Formula & Symmetry & Case & lab value & Theory & Calculated energy band gap [eV] \\
\hline
AuMgP & P4/nmm & - & - & DFT-HSE06 & 0.00 \\
ordered Sn$_{0.125}$Si$_{0.875}$ & Cm & - & - & HLE17 & 1.13 \\
B2 AlRu & - & - & band gap = 0 eV (metallic, no gap) & revTPSS & 0.00 \\
Al$_{6}$Sc$_{2}$Zr & P6/mmm & - & - & DFT-PBEsol & 0.00 \\
N$_{2}$PbTiZr & Cmcm & - & - & DFT-r2SCAN & 0.00 \\
AlNi$_{4}$Sb & F-43m & on the lattice of MgNi4Sb & - & PBEsol+DMFT & 0.00 \\
Sc2Se2Te & Immm & +1% biaxial strain in the (100) plane & - & GW (G0W0@r2SCAN) & 1.85 \\
ClMgS$_{2}$Sb & C2/m & - & - & DFT-r2SCAN & 2.29 \\
LaBiGa2O6 & Imm2 & - & - & DFT-HSE06 & 4.25 \\
ordered Hf$_{0.5}$Ti$_{0.5}$Ni$_{2}$ & F-43m & - & - & HSE12s & 0.00 \\
TaZnZr & Imma & on the lattice of ZrTaAl & - & DFT-HSE06 & 0.00 \\
SrCaNi2Ag2Si4 & C222 & - & - & AM05 & 0.00 \\